compound & symmetry & method & result & observed \\
\hline
Sc₂Mg₂Ag₃Zn & #115 & DFT (r2SCAN) & ε′(633 nm) -5.3; imaginary permittivity ε″ at 633 nm 8.9 & - \\
Sc₄FeCu₃ & #123 & DFT (r2SCAN) & V/N 17 Å³/atom & - \\
La₆SiSb₂S₃ & #12 & r2SCAN+rVV10 & perceptual lightness L* 62; a* (CIELAB colour) -1; CIELAB b* (+ yellow, − blue) -3; chroma in the CIE L*a*b* colour space 3 & - \\
AlB2-type NbB2 & P6/mmm & DFT (r2SCAN) & Nb 4d orbital occupancy per atom 4.1; Nb 4d-band center vs. EF (occupied states) -4.56 eV; B 2p orbital occupancy per atom 2.5; B 2p-band center vs. EF (occupied states) -6.24 eV & - \\
VNi₃Ga₂ & #123 & DFT (r2SCAN) & (ρλ)_max (worst transport axis) 17.6 ×10⁻¹⁶ Ω m² & - \\
Cs₃TlBr₆ & #14 & r2SCAN+rVV10 & formation enthalpy -1.5 eV atom⁻¹ & - \\
U5Re3C8 & P4/mbm & DFT (r2SCAN) & first-neighbor distance r(Re–C) 2.03 Å; first-neighbor distance r(U–C) 2.43 Å & - \\
ordered Ta₁.₅Nb₁.₅Rh & #25 & DFT (r2SCAN) & unscreened plasma frequency 3.73 eV; root mean square (RMS) electron velocity on the Fermi surface 4.50 ×10⁵ m/s; ρλ 16.5 ×10⁻¹⁶ Ω m²; lowest plasma frequency ωp 3.70 eV; maximum plasma frequency 3.76 eV; product of resistivity and electron mean free path along the most favourable axis 15.7 ×10⁻¹⁶ Ω m² & - \\
Ni₃Co₂Sb(PO₄)₆ & #1 & hybrid DFT (HSE06) & theoretical energy band gap 0.4 eV & - \\
ScZrZn6 & Amm2 & DFT (r2SCAN) & formation enthalpy -0.3 eV atom⁻¹ & - \\
SrLaAgGe & F-43m & DFT (r2SCAN) & imaginary dielectric function ε2 (interband only) at 0.5 eV 48; imaginary dielectric function ε2 (interband only) at 0.75 eV 22; imaginary dielectric function ε2 (interband only) at 1 eV 14; imaginary dielectric function ε2 (interband only) at 1.25 eV 13; imaginary dielectric function ε2 (interband only) at 1.5 eV 25; imaginary dielectric function ε2 (interband only) at 2 eV 20 & - \\
K2YAcSe4 & P2/m & r2SCAN+rVV10 & first-neighbor distance r(Y–Se) 2.90 Å; first-neighbor distance r(Ac–Se) 3.08 Å; first-neighbor distance r(K–Se) 3.25 Å & - \\
LaSF & #194 & hybrid DFT (HSE06) & theoretical minimum direct band gap 2.92 eV; theoretical fundamental gap including spin–orbit effects 2.90 eV & LaSF (tetragonal, PbFCl type, P4/nmm): optical gap 3.0 eV (diffuse reflectance) \\
PbFeGe₃O₇(OH)₂·H₂O & #11 & r2SCAN+U & formation enthalpy -1.6 eV atom⁻¹ & - \\
half-Heusler YbPdSb & - & DFT (r2SCAN) & first-neighbor distance r(Pd–Sb) 2.84 Å; first-neighbor distance r(Yb–Pd) 2.84 Å & - \\
PbMg(CO3)2 & R-3 & DFT (r2SCAN) & valence-band hole effective mass within the ab plane 3.3 mₑ; c-axis hole mass mh,c 13 mₑ & - \\
ordered Mg₀.₅Hg₀.₅Se & #1 & r2SCAN+rVV10 shifted to the HSE06 gap & theoretical absorption onset relative to the band gap 0.07 eV; threshold energy for direct absorption of 10 per micrometer 2.68 eV; direct optical absorption coefficient α at λ = 589 nm 4.3 per μm; theoretical maximum power conversion efficiency of a 0.5 μm thick solar cell from direct absorption 25.6 % & - \\
HfVCAs & P63mc & DFT (r2SCAN) & average imaginary part of the interband relative permittivity (800–2500 nm) 40 & - \\
monoclinic GeAs & - & hybrid DFT (HSE06) & theoretical energy band gap 0.9 eV & band gap 0.8 eV (monoclinic layered, single crystal, 77 K, scanning tunnelling spectroscopy) \\
Gd₃MnGaS₇ & #173 & DFT (r2SCAN) & second-order elastic constant C11 111 GPa; second-order elastic constant C12 33.9 GPa; second-order elastic constant C13 44.5 GPa; second-order elastic constant C33 92.9 GPa; second-order elastic constant C44 41.1 GPa & - \\
β-Ni₂P₂O₇ & - & r2SCAN+U & conduction-band effective mass at 30° from the a axis 2.4 mₑ; electron mass parallel to the b-axis 20 mₑ & - \\
orthorhombic SrPbO₃ & #62 & DFT (r2SCAN) & V/N 15 Å³/atom & volume 14.54 Å³/atom (diffraction) \\
BiSeI & Pnma & r2SCAN+rVV10 & second-order elastic constant C44 17.1 GPa; second-order elastic constant C55 7.3 GPa; second-order elastic constant C66 5.6 GPa & - \\
CaPtAg & Cmcm & DFT (r2SCAN) & main component Vzz of the EFG tensor at Ca -1.82 ×10²¹ V/m²; EFG asymmetry (Ca) 0.87; Ca quadrupolar coupling constant CQ (absolute value) 1.80 MHz; highest ν_NQR(Ca) 0.354 MHz; main component Vzz of the EFG tensor at Ag 12.9 ×10²¹ V/m²; EFG asymmetry (Ag) 0.03 & - \\